First-principles data

rock-salt YAs (Fm-3m), interstitial He
functional: r2SCAN
remark: in a cell of 16 atoms
binding energy of a single interstitial He atom: -1.84 eV
ΔV_rel(He_i): 6.9 Å^3

Sc6O5 (C2/m)
functional: r2SCAN
degree of elongation of the equilibrium particle shape: 1.02
flatness of the crystal's equilibrium form: 1
area fraction of the dominant facet family in the Wulff shape: 47 %
Wulff-averaged surface energy: 1.137 J m-2
E_f of a 5 nm nanoparticle: -2.733 eV/atom
sphericity Ψ of the equilibrium particle shape: 0.88

Ca16NiSi7O32 (P1)
functional: r2SCAN
ΔEf: -3.16 eV/atom

Sc3Ga2Ge3 (Cmcm)
functional: r2SCAN
total magnetic moment per atom: 0.00 μB/atom

LaNi3Ge2 (P63/mmc)
functional: r2SCAN
theoretical band gap Eg: 0.00 eV

ordered Mg0.125Zn0.875O (021) (Cm)
functional: r2SCAN
surface formation energy: 1.17 J m-2

NdFe4P12 (Im-3), (100) surface
functional: BEEF-vdW, on RPBE's structures
BEEF-vdW hydrogen adsorption energy E_ads: -0.49 eV
E_ads of CO (BEEF-vdW): -1.64 eV
BEEF-vdW adsorption energy difference E_ads(H) − E_ads(CO): 1.16 eV

Sc2Zr8O19 (P-4m2)
functional: r2SCAN
total magnetic moment per atom: 0.00 μB/atom

ordered CdTe0.25S0.75 (010) (Pmm2)
functional: HSE06, as a correction to r2SCAN+rVV10
HSE06 ionization potential: 5.77 eV
depth of the HSE06 conduction band edge below the vacuum level at the most stable surface: 4.38 eV

Hf16Al24C33 (P3m1), ISPIN = 1
functional: r2SCAN
crystallographic density Dx: 7.61 g cm⁻³
cohesive energy per atom: 6.53 eV/atom
total density of states (TDOS) at EF: 0.116 per eV per atom

beta-Ga2O3 (C2/m)
functional: r2SCAN+rVV10
theoretical band gap Eg: 3.05 eV
experiment: band gap 4.9 eV (monoclinic)

ZnMnCl4 (Cmcm)
functional: r2SCAN+U+rVV10
theoretical band gap Eg: 3.85 eV

MgPtCd (11-24) (P63/mmc)
functional: r2SCAN
vacuum work function: 4.12 eV

Cu3As (tricopper arsenide) (P63/mmc), (0001) surface plane
functional: RPBE
RPBE molecular adsorption energy of O2: -0.36 eV

PdCuGe24Si32P6 (P1)
functional: r2SCAN
shear elastic modulus: 56 GPa
E: 139 GPa

Bi2Se3 (bismuth(III) selenide) (C2/m), Ga interstitial
functional: r2SCAN+rVV10, against HSE06's band edges
distance of the deepest charge transition level from the closer band edge: 0.20 eV

Ba8MnNb7O28 (Cm)
functional: r2SCAN
bulk elastic modulus: 50 GPa

HfMo2 (Fd-3m)
functional: RPBE
RPBE ΔE_ads(*O): -2.94 eV
RPBE ΔE_ads(*C): 0.45 eV
RPBE adsorption energy of C relative to that of O: 3.39 eV

LiCu2SbS4 (112) (I-42m)
functional: r2SCAN
remark: may be polar
surface formation energy: 0.42 J m-2

CaVSi2O6 (C2/c)
functional: r2SCANh
theoretical band gap Eg: 3.07 eV

Na8SnSb4 (Fd-3m), (111) surface, another cut
functional: r2SCAN+rVV10
remark: may be polar
surface formation energy: 0.33 J m-2

Bi12GeO20 (I23)
functional: r2SCAN+rVV10
total magnetic moment per atom: 0.00 μB/atom

Pr2LuBi3 (P-3m1)
functional: r2SCAN+rVV10
crystallographic density Dx: 9.14 g cm⁻³
ΔE vs. competing phases: 8 meV/atom
total density of states (TDOS) at EF: 0.12 per eV per atom

CaRe2O8 (P-3m1)
functional: a hybrid's calculation of manganese's light (HSE06 ΔSCF on r2SCAN+U's structure, scaled to measurement)
Mn²⁺ emission energy: 1.823 eV